We ran MACE-MPA-0 (machine-learned potential) on Mn substituting for Fe in Nb2V3Fe (space group R-3m) (1 in 4) and found that its substitution energy E_sub is -0.13 eV. We ran PET-OMat-S (machine-learned potential) on a Cd_Mg center in CaMgScIn (space group No. 216) (1 out of 8) and found that its substitution energy E_sub is -0.47 eV. We ran PBEsol+D3(BJ) on a freestanding sheet of MgGeO3 (space group No. 11) (1-layer-thick film) and found that its calculated minimum direct energy gap is 3.959 eV. Experiment gives bulk MgGeO3 (Pbca) an optical gap of 5.68 eV (polycrystal, 295 K, diffuse reflectance). We ran DFT-r2SCAN on a (001)-oriented film of LaSn (roughly 13 Å in thickness, outermost La sites occupied by Ba) and found that its WF is 2.41 eV. When a Cl_Se center (site 3 of 6) in In5Ga3Te2Se6 (space group No. 1) (1 out of 12) is calculated with PET-OMat-S (machine-learned potential) (remark: doubtful: it includes the strain energy of another functional's geometry), the substitution energy E_sub is -0.16 eV. We ran DFT-r2SCAN on a neutral Na_Zn center in NaZnSeH (space group No. 166) (32-atom host supercell, chemical potentials taken from the elemental phases) and found that its formation energy is 1.55 eV. When a Fe_Ga center in InGaZnO4 (space group No. 160) (1 out of 7) is calculated with DFT-r2SCAN, the total spin moment per cell is 5 μB and the maximum spin magnetic moment on a single atom is 3.951 μB. We ran DFT (LDA) on Ta3NbRu12 (space group No. 229) (remark: doubtful: it includes the strain energy of another functional's geometry) and found that its E_mix (ref. NbRu3 and TaRu3, both Pm-3m) is -0.467 meV/atom.